First-principles data

Compound & Symmetry & Case & observed & Functional & Remark & Result \\
\hline
CdZn4S2Se3 & R3m & - & - & DFT (PBEsol) & - & incompressibility 66 GPa \\
Nb2WB6 & R-3m & - & - & DFT (PBEsol) & - & density of states N(E) averaged over approximately EF ± 0.2 eV 0.408 states/eV per atom; GH 192.7 GPa; Young's modulus E in the Hill approximation 479.8 GPa; elastic tensor component C11 611.9 GPa; elastic tensor component C12 141.8 GPa; elastic tensor component C13 226.4 GPa \\
Zr2RuZn & P4/mmm & - & - & DFT (PBEsol) & - & density of states N(E) averaged over approximately EF ± 0.2 eV 0.503 states/eV per atom; GH 55.64 GPa; Young's modulus E in the Hill approximation 148.5 GPa; elastic tensor component C11 235.8 GPa; elastic tensor component C12 113.6 GPa; elastic tensor component C13 118.8 GPa \\
Pt3S2 & R32 & - & - & HSE06 hybrid DFT & - & density of states N(E) averaged over approximately EF ± 0.2 eV 0.298 states/eV per atom; elastic tensor component C11 218.6 GPa; elastic tensor component C12 137.1 GPa; elastic tensor component C13 99.87 GPa; elastic tensor component C33 294.3 GPa; elastic tensor component C44 -6.65 GPa \\
LiAuF4 & I4/mcm & - & - & DFT (PBEsol) & - & E_form -1.69 eV atom⁻¹ \\
SrCu2O2 & I41/amd & +0.5% isotropic strain within the (001) plane & - & rigid-ion Morse (force field) & doubtful: it relaxed to a cell whose proportions differ from the given one's by over 8% & atomic volume 13.8 Å^3/atom \\
geikielite (MgTiO3) & R-3 & - & band gap = 3.7 eV (geikielite) & GLLB-SC & - & calculated min. direct gap 5.970 eV \\
orthorhombic Sb2Se3 & Pnma & -2% isotropic strain within the (010) plane & unstrained Sb2Se3 (orthorhombic, Pnma): smallest direct gap = 1.17 eV (298 K) & GW (G0W0@HSE06) & - & calculated min. direct gap 1.421 eV \\
ordered AlP0.8Sb0.2 & Cm & - & - & r2SCAN meta-GGA & - & lowest Γ-point phonon frequency excluding acoustic modes (imaginary reported as negative) 78.07 cm-1 \\
LaPd2B2C & I4/mmm & - & - & WC & - & density of states N(E) averaged over approximately EF ± 0.2 eV 0.367 states/eV per atom \\
cubic TiAl3 & - & -0.5% isotropic strain within the (001) plane & - & EAM (force field) & - & lowest Γ-point phonon frequency excluding acoustic modes (imaginary reported as negative) 228.4 cm-1 \\
AlB2-type VB2 & - & - & volume = 7.93 Å³/atom (295 K, diffraction) & r2SCAN meta-GGA & - & atomic volume 7.8 Å^3/atom \\